First-principles data

K2Ag2GeSe4 (Fddd) by PBE => average volume per atom 29.2 Å³ per atom
HfNb2N3 (Immm), in the HfZr2N3 lattice by PBEsol => density of states N(E) averaged over approximately EF ± 0.2 eV 0.326 states/eV per atom
CuCrO2 (R-3m) by r²SCAN (remark: not the ground state) => average volume per atom 11.0 Å³ per atom; vs experiment: volume 10.91 Å³/atom (diffraction)
SnSi9 (I-4m2), +1% uniaxial strain along [001] by PET-MAD-S 1.6 (machine-learned potential) => average volume per atom 21.5 Å³ per atom